Simulation summary

Formula  Symmetry  System  Functional  Remark  Result  measured
BaZn₃Al₄  No. 123  -  DFT-PBEsol  -  average volume per atom 19.7 Å3/atom  -
CrSi₂  No. 70  -  PET-OMat-S (machine-learned potential)  -  isotropic shear modulus μ (Hill approximation) 120.0 GPa; aggregate Young's modulus Y (VRH) 298.8 GPa; Poisson's ratio (Voigt–Reuss–Hill average) 0.245; longitudinal sound velocity vl (polycrystalline) 8.402 km s⁻¹; speed of sound (shear waves, polycrystal) 4.881 km s⁻¹; Debye temperature ΘD from the average sound velocity 706.5 K  CrSi2 (P6222): shear modulus = 147 GPa, Young's modulus = 354.6 GPa, Poisson's ratio = 0.18, Debye temperature = 793 K (single crystal, from elastic constants, from the single-crystal elastic constants of Nakamura)
W₃Si₂Ge₄  No. 5  -  DFT-PBEsol  -  enthalpy of formation -0.07 eV per atom  -
1T-HfSe₂  -  -2% uniaxial strain along [0001]  r2SCAN+D3(BJ)  -  average volume per atom 24.7 Å3/atom  -
CaMgGe  No. 62  on the lattice of CaMgSi  DFT-HSE06  -  calculated VBM–CBM gap 0.31 eV  -
As₂S₂Se  No. 58  -  DFT-PBEsol  -  D_calc 4.445 g/cm3; average nearest-neighbor distance 2.407 Å; lattice parameter a 5.152 Å; lattice parameter b 11.52 Å; cell parameter along the c axis 3.687 Å; average of the 6 shortest interatomic distances from the As site 2.601 Å  -
Ti2HfZn  I4/mmm  -  DFT-r2SCAN  -  ρph(300 K) in the ab plane 68.22 μΩ·cm; ρc (phonon-limited, 300 K) 70.82 μΩ·cm; electron-phonon coupling strength λ 0.442; 300 K electron mean free path 3.409 nm  -
Mg₃Hg₄S₅Se₂  No. 160  -  PBEsol+D3  -  average volume per atom 24.3 Å3/atom  -
BeCN2  I-4m2  -  TM  -  me* 0.77 m₀  -
Fe₂CrCSn  No. 123  -3% uniaxial strain along [001]  DFT-HSE06  -  calculated VBM–CBM gap 0.00 eV  -
ScGaAl2N4  Cmmm  -  DFT-PBEsol  -  bulk elastic modulus 239 GPa  -
Cu2MoBr6  R-3  -  DFT-r2SCAN  doubtful: it includes the strain energy of another functional's geometry  enthalpy of formation -0.67 eV per atom  -
Ti₂SnS₆  No. 164  -  r2SCAN+rVV10  without LO-TO splitting  ω_max(Γ) 389 1/cm  -
Ba6MgZnS8  R32  -  MACE-MPA-0 (machine-learned potential)  -  average volume per atom 30.3 Å3/atom  -
BaMgOS  P63mc  -  PBEsol+U  -  elastic stiffness coefficient c13 42.19 GPa; elastic stiffness coefficient c33 77.01 GPa; elastic stiffness coefficient c44 29.24 GPa; Poisson's ratio (Voigt–Reuss–Hill average) 0.314; longitudinal sound velocity vl (polycrystalline) 4.795 km s⁻¹; speed of sound (shear waves, polycrystal) 2.499 km s⁻¹  -
Pt3Ag2Cu  P-3m1  +2% uniaxial strain along [11-20]  DFT-PBEsol  -  lowest optical-branch frequency at the BZ center (negative for an imaginary mode) 34.55 1/cm  -